Calculated properties

Within PBEsol, LiCsTeBr4Cl2 (space group C2) (under 2 GPa pressure) is found to have a mean electron mass of 0.99 m_e.
CoSmGe (space group P4/nmm) (at the lattice parameters of SmCoSi) was studied in PBEsol+SOC, where its density of states within about 0.2 eV of the Fermi level equals 3.167 states/eV per atom, its largest spin moment on one atom equals 5.445 μB and its largest orbital moment on one atom, in size equals 1.695 μB.
Within r2SCAN, Hf2InYO7 (space group Imma) (at the lattice parameters of YInIr2O7) is found to have a mean distance to the nearest neighbour of 2.052 Å and a mean distance from the Hf site to its 6 nearest neighbours of 2.018 Å.
Pt5Ni3 (space group P4/mmm) (spins alternating (110) planes) was studied in vdW-DF2, where its net moment equals 0.00 μB/atom.
CuFeCl3I (space group P1) was studied in r²SCANh (remark: not the ground state), where its net moment equals 0.83 μB/atom.
Bi2PbBa2 (space group Ibam) was studied in PBEsol, where its volume equals 41.7 Å³/atom.
NbNa3S2Se2 (space group Cmm2) was studied in PBEsol, where its energy of formation equals -0.96 eV/atom.
Pt2Hf (space group I4/mmm) was studied in PBEsol (remark: without LO-TO splitting), where its top optical phonon equals 153 cm-1.
Within LDA, In5Ga3Te8 (space group P3m1) (on the lattice of In5Ga3Se8) is found to have a density of states within about 0.4 eV of the Fermi level of 0.070 states/eV per atom.
CdMgSn2Pb2S6 (space group C2) was studied in optB88-vdW, where its mean electron mass equals 0.31 m_e.
Within vdW-DF3-opt1, Zn4Pb3CdSe8 (space group P3m1) (at the lattice parameters of CdHg3Zn4Se8) is found to have a theoretical band gap of 0.62 eV.
Within optB88-vdW, HfGe (space group P63/mmc) is found to have an energy of formation of -0.51 eV/atom.
Within PET-OMat-S (machine-learned potential), MnN (space group I4/mmm) is found to have a volume of 8.4 Å³/atom.
Al2RuTi (space group F-43m) ((111) biaxial strain, ε = +2.25%) was studied in vdW-DF-C09 (remark: doubtful: the gap is so narrow that the bands may be inverted), where its hole mass (harmonic mean over directions) equals 0.650 m_e.
famatinite (Cu3SbS4) (+0.5% strain applied along the [001] axis) was studied in r2SCAN, where its volume equals 19.4 Å³/atom. Experiment gives unstrained Cu3SbS4 (I-42m) a volume of 19.55 Å³/atom (diffraction).
ordered In0.5Al0.5Te (space group I-42d) was studied in PBEsol, where its mean electron mass equals 0.32 m_e.